Compound  Symmetry  Case  Method  Remark  Result  experiment
tetragonal CdSi<sub>3</sub>Sr(1 0 0) slab  I4mm, No. 107  4.6 Å slab  DFT (PBE)  -  average distance from each atom to its closest neighbor 2.664 Å; z<sub>max</sub> − z<sub>min</sub> of the slab's atomic positions 2.503 Å; separation of the closest pair of atoms 2.403 Å  -
NiAg3  P4/mmm  (110) surface, 4.0 Å film  EAM (force field)  -  surface energy γ 1.09 J m-2  -
tetragonal CaH<sub>4</sub>Mg  I4<sub>1</sub>md, No. 109  -  PET-OMat-S (machine-learned potential)  -  ω<sub>max</sub>(Γ) of the simulation cell 1380 cm⁻¹  -
ZrTiSi2  Pmn21  (100) surface, 3.7 Å film  DFT (PBEsol)  -  mean density of states in a window of roughly ±0.2 eV centred on E<sub>F</sub> 0.742 states/eV per atom  -
orthorhombic CN<sub>5</sub>Ti<sub>6</sub>  Cmmm, No. 65  B<sub>i</sub><sup>0</sup> center, 24-atom cell, μ<sub>i</sub> = μ<sub>i</sub>(pure element)  PET-OMAD-S (machine-learned potential)  -  ΔE<sub>f</sub> 4.52 eV  -
tetragonal Bi<sub>2</sub>Se  I4<sub>1</sub>/amd, No. 141  Te<sub>Se</sub> center, 1 out of 8  DFT (PBEsol)  -  a-axis length 8.171 Å; unit cell dimension c 5.684 Å; mean dopant–neighbour distance over the 4 closest atoms 3.099 Å; change in average atomic volume 1.131 %  -
TiV3O8  Cmmm  P substituting for O (site 3 of 3), 1 in 16  DFT (PBEsol)  -  mean density of states in a window of roughly ±0.4 eV centred on E<sub>F</sub> 0.380 states/eV per atom; spin polarisation in the vicinity of the Fermi level 64.76 %; net μ<sub>spin</sub> per cell 4.998 μ_B; maximum atom-resolved spin moment 0.910 μ_B  -
monoclinic Ge<sub>2</sub>Si<sub>3</sub>(0 0 1) slab  C2/m, No. 12  H-capped slab of thickness 5.3 Å  DFT (PBEsol)  -  nucleus-to-nucleus film thickness excluding hydrogen atoms 4.356 Å; smallest separation between two non-hydrogen atoms 2.334 Å  -
3R-WS2  R3m  sheet, 4 layers  HSE06@PBE  doubtful  electron affinity (EA) 3.58 eV  -
rhombohedral Al<sub>3</sub>O<sub>6</sub>Sc  R3, No. 146  Zr<sub>Sc</sub> center, 1 out of 4  DFT (PBEsol)  -  a-axis length 4.941 Å; unit cell dimension c 13.23 Å; mean dopant–neighbour distance over the 6 closest atoms 2.150 Å; change in average atomic volume 0.862 %  -
HfTa2Si6  C222  (001) surface, 6.6 Å film  WC  doubtful: it includes the strain energy of another functional's geometry  surface energy γ 2.63 J m-2  -
tetragonal O<sub>3</sub>SrTi  I4/mcm, No. 140  -  DFT (PBE)  -  calculated VBM–CBM gap 1.88 eV  band gap = 3.25 eV (perovskite, single crystal, 8 K, time-gated photoluminescence)